Simulation summary

Formula & Space group & Case & Functional & Remark & Result & expt. \\
\hline
Ga$_2$PbTe$_4$ & Cccm & - & HSE06 hybrid DFT & - & computed least direct gap 1.43 eV & - \\
NaErTi2O6 & Pmn21 & gap: HSE06, wavelength: 589, thickness: 500 & r2SCAN meta-GGA & 4f levels left out & computed Kane energy of the transition across the least direct gap 0.45 eV & - \\
MnNaKO$_2$ & C2/m & - & r2SCAN+U & - & density 2.82 g/cm³; energy above competing phases 21 meV/atom & - \\
GaAlTe3 & Cc & - & HSE06 hybrid DFT & - & lattice thermal conductivity along a at 300 K by the Boltzmann equation in HSE06 3.93 W/(m K); lattice thermal conductivity along b at 300 K by the Boltzmann equation in HSE06 3.09 W/(m K); lattice thermal conductivity along c at 300 K by the Boltzmann equation in HSE06 4.70 W/(m K); free path beyond which half of the heat is carried at 300 K by the Boltzmann equation in HSE06 97.5 nm; mean lattice thermal conductivity with one isotope of each element at 300 K by the Boltzmann equation in HSE06 3.94 W/(m K); share of the heat-carrying phonons' scattering that is by four-phonon collisions at 300 K by the Boltzmann equation in HSE06 11.8 % & - \\
TiTlRbO$_3$ & Cmcm & - & HSE06 hybrid DFT & - & computed band gap 4.12 eV & - \\
Ga$_4$SrO$_7$ (1 1 1) & C2/c & - & r2SCAN meta-GGA & - & surface energy 1.03 J/m² & - \\
lanarkite-type MoPb$_2$O$_5$ (1 1 0) & - & - & r2SCAN meta-GGA & - & surface energy 0.31 J/m² & - \\
V$_5$C$_2$ (1 $\bar{2}$ 2) & P$\bar{1}$ & - & r2SCAN meta-GGA & - & surface energy 3.16 J/m² & - \\
Li2Ni2GaAlO6 & C2 & - & r2SCAN+U & - & energy of formation -2.16 eV per atom & - \\
YO & R$\bar{3}$m & - & phonons alone in r2SCAN, at 300 K & - & mean free path of electrons at 300 K in r2SCAN, with any correction for spin-orbit coupling 13.8 nm; phonon-limited resistivity at 300 K in r2SCAN, with any correction for spin-orbit coupling 40.95 μΩ cm & - \\
BaGa2SiS6 & P1 & - & an optimally tuned hybrid (PBE-based) & - & tuned share of exact exchange at short range 29.7 %; spread of the Wannier function that it's tuned on 2.49 Å² & - \\
BeHg$_2$Te$_3$ & Cc & temperature: 300, mass of: Hg, mass: 9.0 & Boltzmann equation in r2SCAN+rVV10, with Hg's mass set to 9 & - & mean lattice thermal conductivity at 300 K by the Boltzmann equation in r2SCAN, with one element's mass changed 2.30 W/(m K); lattice thermal conductivity in its best direction at 300 K by the Boltzmann equation in r2SCAN, with one element's mass changed 2.56 W/(m K); lattice thermal conductivity in its worst direction at 300 K by the Boltzmann equation in r2SCAN, with one element's mass changed 2.14 W/(m K); ratio of the best direction's lattice thermal conductivity to the worst's at 300 K by the Boltzmann equation in r2SCAN, with one element's mass changed 1.20; mean lattice thermal conductivity with one isotope of each element at 300 K by the Boltzmann equation in r2SCAN, with one element's mass changed 2.33 W/(m K); mean width of the phonons, as a share of their frequency, at 300 K by the Boltzmann equation in r2SCAN, with one element's mass changed 7.10 % & - \\
Y2Rh3In5 & Cmc21 & - & linear response in r2SCAN & - & electron-phonon coupling λ in r2SCAN, with any correction for spin-orbit coupling 0.52 & - \\
WTa$_3$B$_4$ & Amm2 & - & r2SCAN meta-GGA & - & shear modulus 224 GPa; Young's modulus 544 GPa & - \\
Sc2Mo & P4/nmm & - & r2SCAN+rVV10, from the optical spectrum & - & plasma energy of the free electrons 2.82 eV & - \\
LiOH & P4/nmm & - & HSE06+D3 & - & net moment 0.00 μB per atom & - \\
Fe$_6$SiB$_2$ & Immm & - & r2SCAN meta-GGA & - & largest atomic moment 2.53 μB; magnetisation 1.76 T; size of the spin polarisation at Fermi level 39 %; lead of parallel spins over the best other order 95 meV per magnetic atom & - \\
Pb(SeH)I & P63mc & - & r2SCAN+rVV10 & - & density 5.58 g/cm³; energy above competing phases 53 meV/atom; cohesive energy 2.79 eV/atom & - \\
La$_2$Sr$_2$O$_5$ & C2/c & - & r2SCAN meta-GGA & - & bulk modulus 97 GPa & - \\
α-MnS & Fm$\bar{3}$m & - & r2SCAN meta-GGA & - & volume 17.2 Å³ per atom & volume 17.82 Å³/atom (diffraction) \\
La$_4$B$_2$N$_5$ & C2/m & - & r2SCAN meta-GGA & - & product of λ and the phonons' mean square energy in r2SCAN, with any correction for spin-orbit coupling 601 meV²; logarithmic mean energy of the phonons that couple in r2SCAN, with any correction for spin-orbit coupling 29.8 meV & - \\
RuLi$_2$O$_3$ & C2/m & - & r2SCAN meta-GGA & - & energy of formation -1.72 eV per atom & - \\
Pb$_3$CaTe$_4$ & Cmmm & - & r2SCAN+rVV10 & - & volume 33.8 Å³ per atom & - \\
BaGe2O5 & Cmce & - & r2SCAN+rVV10 & - & largest acousto-optic figure of merit for longitudinal sound 1.63 10⁻¹⁵ s³/kg; largest Brillouin figure n⁷p²/ρv 45.7 10⁻⁹ m² s/kg; change of the mean refractive index with pressure 1.67 10⁻³ per GPa; largest stress-optic coefficient 2.22 per TPa & - \\
IrLaO$_3$ & Pnma & - & strained cells' stresses (r2SCAN) & - & longitudinal modulus, as AMSET was given it 275 GPa & - \\
TaMg$_2$N$_3$ & Cmc2$_1$ & - & r2SCAN meta-GGA & - & energy of formation -1.27 eV per atom & - \\
In$_4$Sb$_3$Se & I$\bar{4}$2m & - & r2SCAN+rVV10 & - & volume 34.5 Å³ per atom & - \\
Ir$_3$ScB$_2$ & P6/mmm & - & r2SCAN meta-GGA & - & shear modulus 151 GPa; Young's modulus 383 GPa & - \\
γ-Si$_3$N$_4$ & Fd$\bar{3}$m & - & HSE06 hybrid DFT & - & computed band gap 4.79 eV & band gap 4.8 eV (c (cubic)) \\
aragonite-type PbCO$_3$ & - & - & phonons at Γ and the response to a field (r2SCAN+rVV10) & - & static permittivity, as AMSET was given it 23.6; polar phonon's effective energy 35 meV & - \\
D88 Zr$_5$Si$_3$ & - & - & r2SCAN meta-GGA & - & volume 19.3 Å³ per atom & volume 18.71 Å³/atom (diffraction) \\
CaFe2O4-type In$_2$SrO$_4$ & - & - & r2SCAN+rVV10, averaged at 300 K & - & mean hole mass 4.18 mₑ & - \\